BaMgAgGe2 (I-4m2, tetragonal), In_Ge, substituted fraction x = 1/18
functional: r2SCAN
lattice constant a: 4.591 Å
lattice constant c: 11.33 Å
mean distance from the doped site to its 5 nearest neighbours: 2.831 Å
change in volume per atom: 1.080 %

wurtzite InAs (P63mc), Ge substituting for In, 1 in 18
functional: r2SCAN
lattice constant a: 4.316 Å
lattice constant c: 7.040 Å
mean distance from the doped site to its 4 nearest neighbours: 2.533 Å
change in volume per atom: -0.279 %

NbW3S5Te3 (P3m1, trigonal)
functional: r2SCAN+D3(BJ)
lattice constant a: 3.335 Å
lattice constant c: 25.91 Å

Sc4IrCoNi2 (R-3m, rhombohedral), Hf_Sc (8-fold site), substituted fraction x = 1/16
functional: r2SCAN
lattice constant a: 4.467 Å
lattice constant c: 21.86 Å
mean distance from the doped site to its 8 nearest neighbours: 2.705 Å
change in volume per atom: 0.261 %

orthorhombic perovskite CaVO3
functional: r2SCAN
lattice constant a: 5.328 Å
lattice constant b: 7.497 Å
lattice constant c: 5.292 Å
experiment: b = 7.543 Å (orthorhombic GdFeO3-type perovskite, four-axes X-ray diffraction, on the paper's own axes)

L12 CrNi3 (Pm-3m, cubic)
functional: r2SCAN
lattice constant a: 3.526 Å

CdSnPSb (P1, triclinic), Si_Sn, substituted fraction x = 1/10
functional: r2SCAN
lattice constant a: 6.228 Å
lattice constant b: 6.232 Å
lattice constant c: 7.411 Å
mean distance from the doped site to its 4 nearest neighbours: 2.443 Å
change in volume per atom: -1.594 %

ordered In0.2Ga0.2Al0.6P (P1, triclinic)
functional: r2SCAN
lattice constant a: 3.925 Å
lattice constant b: 5.560 Å
lattice constant c: 10.39 Å